Computed values

| Crystal | Space group | System | experimental value | Theory | Remark | Result |
|---|---|---|---|---|---|---|
| S3 Se1 Sn1 Ta1 | P3m1 | - | - | PBE+D3(BJ) | - | volume 21.0 Å³ per atom |
| 1T-NbTe2 | P-3m1 | - | - | optB88-vdW | - | frequency of the lowest Γ-point optical mode (negative values denote imaginary frequencies) 103.8 1/cm |
| Co6 Fe1 Mn1 | P4/mmm | - | - | PBE | - | net magnetic moment μ 0.69 Bohr magnetons per atom |
| Ag1 Ta1 W3 | Cm | - | - | EAM (force field) | - | volume 16.9 Å³ per atom |
| TiW2NbC4 | Pmm2 | at 10 GPa | - | LAK | - | mean density of states in a window of roughly ±0.2 eV centred on EF 0.507 states/eV per atom |
| Ge2CO6 | C2 | - | - | r2SCAN | - | formation energy per atom -1.49 eV atom⁻¹ |
| Al1 Ga1 Ni2 | Fm-3m | - | - | PBEsol | - | ρ_calc 7.554 g/cc; mean nearest-neighbour distance 2.482 angstrom; a 5.731 angstrom; average nearest-neighbor distance at the 8-coordinate Ga site 2.482 angstrom |
| Co1 Ge4 Pt3 | Pm | +1.6% (010) biaxial strain, out-of-plane dimension fixed | - | PBE | - | mean nearest-neighbour distance 2.470 angstrom; shortest Pt–neighbor distance in the first coordination shell 2.438 angstrom; distance from platinum to the furthest atom in its first coordination sphere 3.065 angstrom |
| Ag1 Cu5 Sn2 | Pm | under biaxial strain of -1% in the (010) plane | - | PBE | doubtful | mean density of states in a window of roughly ±0.2 eV centred on EF 0.270 states/eV per atom |
| C2 Cd2 W1 | Imm2 | - | - | PBE | doubtful: it includes the strain energy of another functional's geometry | formation energy per atom 1.00 eV atom⁻¹ |
| L10 NiMn | - | - | volume = 11.89 Å³/atom (diffraction) | CHGNet 0.3.0 (machine-learned potential) | - | volume 12.4 Å³ per atom |
| Cu5 Ir1 | R-3m | - | - | PBE | - | mean density of states in a window of roughly ±0.2 eV centred on EF 0.582 states/eV per atom |
| K2PtBr4 | P4/mmm | +1.6% biaxial strain in the (001) plane | - | PET-OMat-S (machine-learned potential) | - | volume 37.1 Å³ per atom |
| As2 Bi1 Ga3 | I-4m2 | - | - | PBE0 | doubtful: the run may have ended in a false, metastable or unconverged electronic or spin state | calculated bandgap 0.00 eV |
| La1 Sc1 Te3 | P3m1 | - | - | PBE+D3(BJ) | - | formation energy per atom -1.12 eV atom⁻¹ |
| BaTiO3 | Pm | - | BaTiO3 (tetragonal, P4mm): smallest direct gap = 3.05 eV (single crystal, 298 K, from k^2 extrapolation, optical absorption edge) | GW (G₀W₀@PBE) | - | calculated Eg (direct) 3.731 eV |